We ran GGA-PBE on SrMg<sub>2</sub>Ag (space group No. 63) and found that its formation energy from the elements is -0.22 eV per atom.
When double perovskite Pb<sub>2</sub>MgTeO<sub>6</sub> (space group No. 148) is calculated with r²SCAN, the volume per atom is 12.8 Å³ per atom. Experiment gives Pb2MgTeO6 (Fm-3m) a volume of 12.79 Å³/atom (diffraction).
When CsRb<sub>2</sub>SbO<sub>3</sub> (space group No. 198) is calculated with r²SCAN, the volume per atom is 24.5 Å³ per atom.
When K<sub>2</sub>ZnPF (space group No. 194) is calculated with r²SCAN+rVV10, the volumetric mass density is 2.95 g/cm3, the ΔE vs. competing phases is 17 meV atom⁻¹ and the E<sub>coh</sub> per atom is 3.11 eV per atom.